| Formula | Space group | System | Functional | Remark | Result | experimental value |
|---|---|---|---|---|---|---|
| GaAl2Sb3 | P3m1 | at 4 GPa | r²SCAN | without LO-TO splitting | top zone-centre optical mode 353 cm-1 | - |
| BaC2 | C2/m | on the lattice of CaC2 | vdW-DF3-opt1 | doubtful: a control may not isolate what it is meant to, or may not be quite as described; without LO-TO splitting | top zone-centre optical mode 1966 cm-1 | unstrained BaC2 (I4/mmm): highest zone-centre phonon 1833 cm⁻¹ (Raman) |
| Hf2SiN | P63/mmc, hexagonal | - | HSE12s+SOC | - | volume per atom 14.7 Å^3/atom | - |
| NiPtMoV | Pmmm, orthorhombic | - | PET-OMat-S (machine-learned potential) | - | G_VRH 98.57 GPa; VRH-averaged elastic modulus E 257.7 GPa; Poisson's ratio (Voigt–Reuss–Hill average) 0.307; polycrystalline longitudinal sound velocity 5.399 km/s; v_t (polycrystal) 2.848 km/s; Debye temperature from elastic constants 396.3 K | - |